DFT results

| formula | space group | system | method | result | expt. |
|---|---|---|---|---|---|
| Cs3ZnF5 | P-43m | - | r²SCAN | volume 25.1 Å³/atom | - |
| VMo2Si6 | Fmmm | no spin | r²SCAN | energy of formation -0.44 eV/atom | - |
| YVO3 | Pnma | - | r²SCAN | energy of formation -3.30 eV/atom | - |
| monoclinic NiAsP | #4 | - | r²SCAN | energy of formation -0.33 eV/atom | - |
| triclinic EuSeO3 | #2 | - | the free ion's multiplets | free f ion's effective moment at 300 K 7.9 μB | - |
| tetragonal Sr2InTaO6 | #87 | - | DD-RSH-CAM with spin-orbit coupling | calculated excess of the least direct gap over the band gap by DD-RSH-CAM 0.00 eV | - |
| monoclinic FeSc2CrN4 | #5 | - | r²SCAN+rVV10 | energy of formation -1.33 eV/atom | - |
| hexagonal ZrRh3 | #194 | - | r²SCAN | net moment 0.00 μB/atom | - |
| orthorhombic Ba2Sr2Fe4O11 | #65 | - | r²SCAN+U | density 5.82 g/cm³; energy above competing phases 17 meV/atom | - |
| orthorhombic ScRhBi | #62 | - | r²SCAN | net moment 0.00 μB/atom | - |
| hexagonal Fe2O3 | #194 | - | r²SCAN+U | energy of formation -1.60 eV/atom | Fe2O3 (hematite, R-3c): formation enthalpy -196.5 kcal/mol (298 K) |
| cubic Cs2GeI6 | #225 | - | r²SCAN | net moment 0.00 μB/atom | - |
| monoclinic CaMn(CO3)2 | #14 | - | r²SCAN+U | density 3.11 g/cm³ | CaMn(CO3)2 (kutnahorite, dolomite type, R-3): density 3.12 g/cm³ (specific gravity) |
| trigonal Na2TiF6 | #150 | - | r²SCAN | volume 13.7 Å³/atom | Na2TiF6 (P-3m1): volume 13.93 Å³/atom (diffraction) |
| GdZn2 | Imma | - | GGA-PBE | bulk modulus 60 GPa | - |
| rhombohedral NiTeI6 | #146 | - | r²SCAN+rVV10 | volume 36.9 Å³/atom | - |